First-principles data

According to LDA, fct CoPt ((001) biaxial strain, ε = -1.5%) has a net moment of 1.02 μB/atom. Experiment gives unstrained CoPt (P4/mmm) a net moment of 1.2 μB/atom. At the LDA level, tetragonal Cu4Hg5Mn (P4/mmm, No. 123) shows a net moment of 0.34 μB/atom. At the r²SCAN+D3(BJ) level, trigonal Br6HfTi (P-31m, No. 162) ((11-20) biaxial strain, ε = +1.5%) (remark: doubtful: the run may have ended in a false, metastable or unconverged electronic or spin state) shows a net moment of 0.08 μB/atom. At the HSE06 level, Eu2Pt6Si (C2/m) shows a net moment of 1.54 μB/atom. According to r2SCAN, tetragonal FeIr4SnZn2 (P4/mmm, No. 123) has a net moment of 0.56 μB/atom. According to PBEsol, cubic BaO6RuSrTi (F-43m, No. 216) (+3% strain applied along the [111] axis) has a net moment of 0.20 μB/atom. At the rev-vdW-DF2 level, trigonal Pt2S8VZr (P3m1, No. 156) (pressure: 0.5 GPa) shows a net moment of 0.09 μB/atom. At the HSE06 level, monoclinic Ag2Cr2S6Sn (C2/m, No. 12) (C2/m-ordered, unlike-pair fraction 67%) shows a net moment of 0.55 μB/atom. At the vdW-DF-cx level, CrIr2Sn (Fm-3m) shows a net moment of 1.00 μB/atom. According to LDA, orthorhombic Co4FePt (Pmm2, No. 25) has a net moment of 1.52 μB/atom. At the rMS-RPBEl level, theta-MnN shows a net moment of 0.00 μB/atom. At the HSE12 level, Ca2CoNi3 (C2/m) (+3.6% uniaxial strain along [010], other dimensions held) shows a net moment of 0.15 μB/atom.